rigid-ion Morse (force field) run on cubic perovskite BaTiO3, -2% biaxial strain in the (111) plane finished: strain energy per atom = 12.80 meV per atom, ⟨σ∥⟩ (tension positive) = -8.298 GPa
PET-OMat-S (machine-learned potential) run on Hf2Ti2VN5 (space group I4/mmm), at 16 GPa finished: mean atomic volume = 9.9 Å³ per atom
r²SCAN run on BaFe2TiO6 (space group R3) finished: E_form = -2.44 eV/atom
PBE+D3(BJ) run on InSbSeTe2 (space group R3m, #160), -4.5% biaxial strain in the (0001) plane, other dimensions held finished: avg. NN distance rNN = 2.876 angstrom, shortest center-to-vertex distance in the In coordination polyhedron = 2.844 angstrom, longest In bond length in the first coordination shell = 2.846 angstrom
SevenNet-0 (machine-learned potential) run on Pb2HfTiO6 (space group Pmm2, #25) finished: mean atomic volume = 14.0 Å³ per atom
r²SCAN run on wolframite-type ScTaO4, +3% uniaxial strain along [001], other dimensions held finished: avg. NN distance rNN = 1.974 angstrom, shortest center-to-vertex distance in the O coordination polyhedron = 1.906 angstrom, longest O bond length in the first coordination shell = 2.179 angstrom
LDA run on MnPSe3 (space group R-3, #148), at 4 GPa finished: maximum site-projected spin moment = 3.902 Bohr magnetons; vs observed: MnPSe3 (R-3): ordered moment 4.67 μB (for Mn, give or take 0.15, at 15 K, by neutron total scattering, on a powder)
GGA-PBEsol run on GaAl3N4 (space group P3m1, #156), -0.5% biaxial strain in the (0001) plane finished: unit-cell parameter a = 3.114 angstrom, cell parameter along the c axis = 10.11 angstrom, density = 4.043 g/cm³, avg. NN distance rNN = 1.897 angstrom, shortest center-to-vertex distance in the Al coordination polyhedron = 1.891 angstrom, longest Al bond length in the first coordination shell = 1.900 angstrom
GGA-PBEsol run on La4HfZr2O12 (space group R-3, #148), +1% uniaxial strain along [11-20] finished: unit-cell parameter a = 5.791 angstrom, cell parameter along the c axis = 26.27 angstrom, density = 7.189 g/cm³, avg. NN distance rNN = 2.133 angstrom, shortest center-to-vertex distance in the O coordination polyhedron = 2.044 angstrom, longest O bond length in the first coordination shell = 2.439 angstrom
GGA-PBEsol run on Na2TaNbO6 (space group R3, #146) finished: electron band mass = 0.61 m_0
r²SCAN run on Ti4GaAl3 (space group Pmmm, #47) (remark: doubtful: it includes the strain energy of another functional's geometry) finished: E_form = -0.47 eV/atom
GGA-PBEsol run on SrNiO2 (space group Pnma, #62) finished: density = 6.016 g/cm³, avg. NN distance rNN = 2.106 angstrom, unit-cell parameter a = 5.474 angstrom, cell length b = 3.410 angstrom, cell parameter along the c axis = 10.55 angstrom, mean Ni-site bond distance (CN = 4) = 2.026 angstrom
PET-OMAD-S (machine-learned potential) run on GaTe (space group R3m, #160) (remark: doubtful: it includes the strain energy of another functional's geometry) finished: E_form = -0.31 eV/atom; vs observed: GaTe (C2/m): formation enthalpy -78.8 kJ/mol (298 K, calorimetry)
GGA-PBEsol run on In3Al3AsSb5 (space group Pmm2, #25) finished: directionally averaged hole effective mass (harmonic mean) = 0.076 m_0
GGA-PBEsol run on Ga6N5P (space group P3m1), +3% biaxial strain in the (0001) plane finished: mean atomic volume = 13.2 Å³ per atom
GFN1-xTB (tight binding) run on Cu finished: G_Hill = 18.56 GPa, Hill Young's modulus EH = 51.27 GPa, C11 = 87.59 GPa, C12 = 64.35 GPa, C44 = 25.39 GPa, Voigt-Reuss-Hill Poisson ratio ν_VRH = 0.382; vs observed: shear modulus 45 GPa (291 K), Young's modulus 124 GPa (fcc), C11 167 GPa (fcc, 300 K, electromagnetic acoustic resonance), C12 122 GPa (fcc), C44 75.6 GPa (single crystal, 293 K, adiabatic), Poisson's ratio 0.34 (fcc, 293 K)
PET-OMat-S (machine-learned potential) run on K2TiMoO6 (space group P4/mmm, #123), at 15 GPa finished: mean atomic volume = 11.4 Å³ per atom
GGA-PBEsol run on HfTiSi2 (space group Pmn2_1, #31), +1% uniaxial strain along [100] finished: longest Hf bond length in the first coordination shell = 2.879 angstrom, mean transverse strain ε_trans = -0.285 %
GGA-PBE run on MgCdSSe (space group R3m, #160), on the lattice of MgPbSSe finished: avg. NN distance rNN = 2.724 angstrom, mean Cd-site bond distance (CN = 6) = 2.933 angstrom
GGA-PBEsol run on CsRbO (space group F-43m, #216) finished: C44 = 0.41 GPa
r²SCAN run on TaSn2S6 (space group P-3m1, #164) (remark: doubtful: it includes the strain energy of another functional's geometry) finished: E_form = -0.71 eV/atom
GGA-PBE run on A7 Sb, -2% biaxial strain in the (0001) plane (remark: doubtful) finished: DOS near EF (about ±0.2 eV) = 0.166 states/eV per atom
GGA-PBE run on Mn3S2Se (space group I-4m2, #119), spins ferromagnetic finished: maximum site-projected spin moment = 4.259 Bohr magnetons
PBE+U run on CuCrMnO4 (space group Imma, #74) finished: E_form = -1.78 eV/atom